Computed values

A (0 1 0) slab of ordered Sn₀.₅Si₀.₅O₂ (Cmmm) (13.0 Å film) was studied in DFT (PBEsol), where its EA equals 5.90 eV. A (0001) slab of C40 NbSi₂ (P6₄22) (6.6 Å film) was studied in DFT (PBE), where its vacuum work function equals 4.07 eV. When NbSi2 (P6222) is measured, the work function is 4.2 eV. Within DFT (LDA), a (100) film of NbV (about 8 Å thick) (remark: doubtful) is found to have a DOS within ~0.2 eV of EF of 1.281 states/eV per atom. Within DFT (PBEsol), LiSbS2 (C2/c) is found to have an a of 7.588 Å, a b of 7.593 Å, a c-axis lattice parameter of 6.650 Å, a crystal density of 4.068 g/cm3, a mean nearest-neighbour distance of 2.629 Å and a lattice parameter β (conventional cell) of 124.7 degrees. In the lab, it shows a = 8.021, b = 7.924, c = 6.699 Å (293 K, powder X-ray diffraction, on the paper's own axes). Within DFT (PBEsol), Ta_W in a sheet of WTe₂ (14.3% Ta) is found to have a distance between the outermost atomic planes of 3.696 Å, an average distance from the dopant site to its 6 nearest neighbors of 2.751 Å and a ΔA_atom/A_atom of 0.851 %. Within PBE+D3(BJ), BiSbSeTe2 (Cm) is found to have an a of 7.356 Å, a b of 4.247 Å and a c-axis lattice parameter of 19.77 Å. Within PBEsol+D3(BJ), LiBeAs (P4/nmm) is found to have a calculated lowest direct band-gap energy E_dir of 1.267 eV. W₄CrMoN₆ (P1) was studied in DFT (r2SCAN), where its DOS within ~0.4 eV of EF equals 0.460 states/eV per atom, its spin polarisation of the electronic states near the Fermi level equals 14.67 % and its highest spin magnetic moment among all atomic sites equals 2.450 μB.